PBE predicts that a sheet of Al2NCl (+3% biaxial strain in its plane) has an IP of 5.3 eV.
PBE gives sodium plumbite (Na2PbO2) (space group C2/c) a ⟨d⟩ from the Na site to its 2 NNs of 2.265 Å.
When AuCu3 (Pm-3m) is measured, the formation enthalpy is -29 kJ/mol (320 K). MACE-MPA-0 (machine-learned potential) predicts that L12 AuCu3 (space group Pm-3m) has an enthalpy of formation of 0.0 eV atom⁻¹.
When CoCrO4 (Cmcm) is measured, the volume is 11.92 Å³/atom (diffraction). PBEsol gives cobalt(II) chromate (CoCrO4) (space group Pnma) a volume of 10 Å^3/atom.
r2SCAN predicts that RbCrS2O6 (space group P6_3mc) has a maximum local spin moment of 2.900 Bohr magnetons.
PW91 gives TmMg (space group Pm-3m) a magnetic moment per atom of 0.6 μ_B/atom.
LDA predicts that ordered W0.5Mo0.5Se0.75Te1.25 (space group Pm) (biaxial ε∥ = +0.75%, (001) plane) has a DOS within ~0.4 eV of EF of 0.318 states/eV per atom.
PBE predicts that ordered Si0.5Ge0.5O2 (space group P2_1) (biaxial ε∥ = +1.5%, (001) plane) has a volume of 16 Å^3/atom.
PBE gives LiBiPb2O6 (space group P4/mmm) an enthalpy of formation of -0.8 eV atom⁻¹.
PET-OMat-S (machine-learned potential) gives CoAgGaSb (space group Pmn2_1) (remark: without LO-TO splitting) a top zone-centre optical mode of 230 cm-1.
vdW-DF-cx gives V2AuGa (space group P4/mmm) (remark: doubtful: it includes the strain energy of another functional's geometry) an enthalpy of formation of -0.1 eV atom⁻¹.
PBE+U predicts that Cs5Mn2FeO6 (space group I-42d) has an enthalpy of formation of -1.6 eV atom⁻¹.
PBE predicts that LiAgF2 (space group Pmn21) has an enthalpy of formation of -1.9 eV atom⁻¹.
PBE gives L12 NbCo3 (space group Pm-3m) (under biaxial strain of -3% in the (001) plane, other dimensions fixed) a DOS within ~0.2 eV of EF of 0.947 states/eV per atom, an average Fermi velocity of 2.732 10⁵ m/s, an E(ε) − E(0) of 40.53 meV per atom and an average in-plane normal stress (+ tensile, − compressive) of -18.87 GPa.
PBE+D3(BJ) gives ScVBr6 (space group P-31m) (at the lattice parameters of ScVCl6) a magnetic moment per atom of 0.2 μ_B/atom.
PBEsol predicts that Ti2N2O (space group Cmc2_1) has a maximum distance from O to its first-shell neighbors of 1.811 Å.
r2SCAN+rVV10 predicts that GST-124 (GeSb2Te4) (space group R-3m) (uniaxially strained by +2% along [1-100], zero transverse strain) (remark: doubtful) has a DOS within ~0.2 eV of EF of 0.320 states/eV per atom.
PBE0@PBE gives K3B2Nb3O12 (space group P31m) (biaxial ε∥ = +0.8%, (0001) plane) a calculated minimum vertical band gap of 4.909 eV.
PBE0@PBE gives BaMgF2Br2 (space group Cm) a calculated minimum vertical band gap of 6.186 eV.
MACE-MPA-0 (machine-learned potential) gives ordered MgGe0.5Sn0.5O3 (space group Cc) (biaxial ε∥ = +1.5%, (100) plane) an E(ε) − E(0) of 2.609 meV per atom and an average in-plane normal stress (+ tensile, − compressive) of 2.051 GPa.
PBE+D4 gives hexagonal trirubidium arsenide a volume of 45 Å^3/atom.
MACE-MPA-0 (machine-learned potential) predicts that a sheet of WS2 (-0.75% biaxial strain in its plane) (remark: without LO-TO splitting) has a top zone-centre optical mode of 425 cm-1.
PBE gives iron(III) arsenate (FeAsO4) (space group Cmcm) a magnetic moment per atom of 0.8 μ_B/atom.
r2SCAN gives scandium orthotantalate (ScTaO4) (space group Pnc2) a hole effective mass mh* harmonically averaged over directions of 2.716 m₀, a Hill-averaged shear modulus GH of 79.34 GPa and an E_VRH of 208.5 GPa.
PBE+D3(BJ) gives ordered HfS1.2Se0.8 (space group Cm) (under biaxial strain of -3% in the (001) plane, other dimensions fixed) a nearest-neighbor distance averaged over all atoms of 2.544 Å, a minimum first-shell distance around Hf of 2.506 Å and a maximum distance from Hf to its first-shell neighbors of 2.648 Å.
RPBE gives InGa5As6 (space group P31m) (remark: doubtful: it includes the strain energy of another functional's geometry) an enthalpy of formation of -0.3 eV atom⁻¹.
In the lab, HgCl (I4/mmm) shows a shear modulus of 6.87 GPa (tetragonal, single crystal, 298 K, isotropic Hill average from single-crystal elastic constants, ultrasonic pulse), a C11 of 18.75 GPa (Brillouin scattering) and a C12 of 17.2 GPa. rev-vdW-DF2 gives calomel (dimercury dichloride) a hole effective mass mh* harmonically averaged over directions of 1.199 m₀, a Hill-averaged shear modulus GH of 7.47 GPa, an E_VRH of 20.07 GPa, an elastic stiffness c11 of 19.82 GPa and an elastic stiffness c12 of 17.59 GPa.
WC predicts that an ultrathin sheet of AgGaSSe (at the lattice parameters of InGaSSe) has a DOS within ~0.2 eV of EF of 0.730 states/eV per atom.
PBE gives an ultrathin sheet of gallium(II) selenide (GaSe) (strained +1.6% along both in-plane axes) a softest optical mode frequency at q = 0 (negative if unstable) of 91.52 cm-1.
PBEsol gives Co9PtNi2 (space group P4/mmm) (+1.5% biaxial strain in the (001) plane) a DOS within ~0.4 eV of EF of 1.119 states/eV per atom, an electron spin polarization in an energy window around EF of -64.39 %, a maximum local spin moment of 1.667 Bohr magnetons, an E(ε) − E(0) of 4.036 meV per atom and an average in-plane normal stress (+ tensile, − compressive) of 3.955 GPa.
optB88-vdW gives InAlO3 (space group C2/m) (remark: doubtful: it includes the strain energy of another functional's geometry) an enthalpy of formation of -2.4 eV atom⁻¹.
r2SCAN gives Sr2HfFeO6 (space group Fm-3m) (biaxial ε∥ = +1.6%, (001) plane) an average in-plane normal stress (+ tensile, − compressive) of 0.098 GPa.